KNO₂ (Cm, No. 8)
functional: WC
volume: 18.7 Å³ per atom
measured: volume = 18.41 Å³/atom (diffraction)

rutile TiO₂, -1.5% biaxial strain parallel to (110)
functional: PET-MAD-S 1.6 (machine-learned potential)
volume: 10.1 Å³ per atom
measured: unstrained TiO2 (P42/mnm): volume = 10.41 Å³/atom (diffraction)

ordered Mo₂Ga₀.₅Al₀.₅C (P6̄m2, No. 187)
functional: DFT-PBEsol
volume: 13.0 Å³ per atom

ordered Na₀.₅K₁.₅S (Fd3̄m, No. 227)
functional: MACE-MPA-0 (machine-learned potential)
volume: 31.1 Å³ per atom

cubic CdF₂, P = 1.5 GPa
functional: DFT-r2SCAN
volume: 13.0 Å³ per atom
measured: CdF2 (Fm-3m) at ambient pressure: volume = 13.03 Å³/atom (diffraction)

YScInN₃ (yttrium scandium indium nitride) (I4mm, No. 107), -3% biaxial strain parallel to (100)
functional: DFT-PBE
volume: 12.7 Å³ per atom

Al2SbAs (R3m), -0.8% biaxial strain in the (0001) plane
functional: PET-OMat-S (machine-learned potential)
volume: 26.5 Å³ per atom

orthorhombic NiGe, +3% biaxial strain parallel to (001)
functional: DFT-PBEsol
volume: 13.4 Å³ per atom
measured: unstrained NiGe (Pnma): volume = 13.40 Å³/atom (diffraction)

La2RuAlO6 (C2/m)
functional: MACE-MPA-0 (machine-learned potential)
volume: 12.0 Å³ per atom

1T-PtS₂
functional: GFN1-xTB (tight binding)
remark: doubtful: it relaxed to a cell whose proportions differ from the given one's by over 8%
volume: 16.1 Å³ per atom
measured: volume = 18.26 Å³/atom (diffraction)

tetragonal SrC2 (I4/mmm)
functional: DFT-PBEsol
volume: 18.4 Å³ per atom
measured: volume = 19.09 Å³/atom (diffraction)

ordered Sn₀.₂₅Si₀.₇₅ (P3m1, No. 156), P = 6 GPa
functional: PET-OMat-S (machine-learned potential)
volume: 22.0 Å³ per atom